Computed values

DFT-PBEsol run on rhombohedral LaCu2Si (lanthanum copper silicide) [R-3m, #166] finished: ΔHf = -0.42 eV atom⁻¹
MACE-MPA-0+D3(BJ) (machine-learned potential) run on monoclinic Ga2Al2GeO8 [C2/m, #12], uniaxial strain ε = -2.4% along [001] finished: V/N = 10.6 Å3/atom
LAK run on hexagonal intermetallic TaWNi6 [P-6m2, #187], -1.6% isotropic strain within the (0001) plane finished: DOS within ~0.2 eV of EF = 0.449 states/eV per atom
DFT-r2SCAN run on tetragonal intermetallic IrNi3CuAl5 [P4mm, #99] finished: DOS within ~0.2 eV of EF = 0.300 states/eV per atom
DFT (LDA) run on GaInAl2N4 [P2/m] finished: V/N = 9.6 Å3/atom
DFT-r2SCAN run on GdGaAl2O6 [Cm] finished: conduction-band effective mass = 0.51 m_e
DFT (LDA) run on Pb3W2O9 [R-3c] finished: hole effective mass mh* harmonically averaged over directions = 0.813 m_e
revTPSS run on rhombohedral AgTaO3 (silver tantalate) [R-3c, #167], uniaxial strain ε = +0.75% along [0001] finished: hole effective mass mh* harmonically averaged over directions = 1.649 m_e, energy relative to the unstrained structure = 0.277 meV/atom, tension-positive uniaxial stress = 1.198 GPa
DFT-r2SCAN run on L12 Fe3Ge (remark: doubtful; without LO-TO splitting) finished: highest optical phonon frequency at Γ = 297 cm-1
GFN1-xTB (tight binding) run on 2H-gallium phosphide finished: V/N = 22.5 Å3/atom [measured: GaP (F-43m): volume 20.24 Å³/atom (diffraction)]
LAK run on TaNb2N3 [Immm] finished: computed band-gap energy = 0.00 eV
SCAN run on bcc indium finished: DOS within ~0.2 eV of EF = 0.439 states/eV per atom, mean carrier speed at the Fermi energy = 15.95 10⁵ m/s
SevenNet-0 (machine-learned potential) run on trigonal PdNi3Si2 (palladium nickel silicide) [P-3m1, #164] finished: bulk modulus B = 217 GPa
DFT (LDA) run on rhombohedral KNbO3 [R3m] finished: isotropic shear modulus μ (Hill approximation) = 61.27 GPa, VRH-averaged elastic modulus E = 164.2 GPa, stiffness matrix element C11 = 283.9 GPa, stiffness matrix element C12 = 126.0 GPa, stiffness matrix element C13 = 107.8 GPa
PBE+D3(BJ) run on trigonal Ga4Te2SeS [P3m1, #156] finished: ΔHf = -0.44 eV atom⁻¹
DFT-PBEsol run on Li2AgSn [F-43m], at 5 GPa finished: DOS within ~0.2 eV of EF = 0.241 states/eV per atom, mean carrier speed at the Fermi energy = 10.71 10⁵ m/s, Drude ħω_p (rms average over x, y and z) = 6.886 eV, directionally averaged resistivity–mean free path product = 11.39 10⁻¹⁶ Ω m²
LDA (VWN) run on WReS4 (tungsten rhenium sulfide), nanosheet finished: DOS within ~0.2 eV of EF = 0.536 states/eV per atom
DFT-PBE run on orthorhombic intermetallic Sc4Fe2InAl [Pmmm, #47], ε_biax = +2.4% in the (010) plane, all other strains zero finished: mean nearest-neighbour distance = 2.829 Å, minimum distance from Fe to its nearest neighbors = 2.731 Å, largest Fe–ligand distance in the first coordination shell = 2.759 Å
PET-MAD-S 1.6+D3(BJ) (machine-learned potential) run on tetragonal ZrO2 (zirconia) [P4_2/nmc, #137] finished: lowest q = 0 optical phonon frequency ν_opt (minus sign if imaginary) = 84.62 cm-1
PBEsol+U run on rhombohedral Cr2O3 (chromia) [R-3c, #167], +1% isotropic strain within the (0001) plane finished: magnetic moment = 0.00 μ_B/atom
SevenNet-l3i5 (machine-learned potential) run on rhombohedral MoHfCN [R3m, #160] finished: bulk modulus B = 331 GPa
SevenNet-l3i5 (machine-learned potential) run on YSc4InN6 [C2] finished: ΔHf = -1.51 eV atom⁻¹
DFT-r2SCAN run on rhombohedral BiFeO3 (bismuth ferrite) [R3c, #161] finished: magnetic moment = 0.84 μ_B/atom [measured: BiFeO3 (perovskite): saturation moment per atom 0.01 μB (in a saturating field, 5 K, weak ferromagnetism of canted antiferromagnet, epitaxial film, SQUID magnetometry)]
DFT-HSE06 run on WMo3Se12 (tungsten molybdenum selenide), nanosheet (remark: doubtful: this k-mesh is coarse for a metal) finished: work function Φ = 5.14 eV
DFT-PBEsol run on orthorhombic LiFeNb2O6 (lithium iron niobium oxide) [Pmm2, #25], 8 GPa finished: V/N = 10.6 Å3/atom
DFT-PBE run on orthorhombic Zr3HfO8 (zirconium hafnium oxide) [Amm2, #38], uniaxial strain ε = -2% along [100] finished: hole effective mass mh* harmonically averaged over directions = 1.287 m_e, energy relative to the unstrained structure = 3.170 meV/atom, tension-positive uniaxial stress = -4.309 GPa
DFT-r2SCAN run on triclinic SiGe [P1, #1], 10 GPa (remark: without LO-TO splitting) finished: highest optical phonon frequency at Γ = 516 cm-1 [measured: Si0.5Ge0.5 (diamond-type random alloy, Fd-3m): highest zone-centre phonon 490 cm⁻¹ (film, 300 K, Raman scattering)]
r2SCAN+D3(BJ) run on trigonal PbGeP2 [P3m1, #156], -3.6% isotropic strain within the (0001) plane finished: strain component in the direction normal to (0001) = 1.050 %
PBE+D3(BJ) run on tetragonal MgSn5O6 (magnesium tin oxide) [P4mm, #99], -0.75% isotropic strain within the (001) plane (remark: doubtful) finished: hole effective mass mh* harmonically averaged over directions = 1.170 m_e
MACE-MPA-0 (machine-learned potential) run on monoclinic ZrMoSi4 (zirconium molybdenum silicide) [P2, #3] finished: isotropic shear modulus μ (Hill approximation) = 108.2 GPa, VRH-averaged elastic modulus E = 273.4 GPa, Poisson's ratio (Hill) = 0.264, longitudinal wave speed cL in a polycrystal = 7.806 km/s, transverse sound velocity vt of the polycrystalline aggregate = 4.421 km/s, θD from elastic constants = 593.8 K
GW (G0W0@PBE) run on trigonal CsRbI2 (cesium rubidium iodide) [P-3m1, #164] finished: computed band-gap energy = 6.08 eV
DFT (LDA) run on orthorhombic Ca3GeS [Pnma, #62] finished: conduction-band effective mass = 1.08 m_e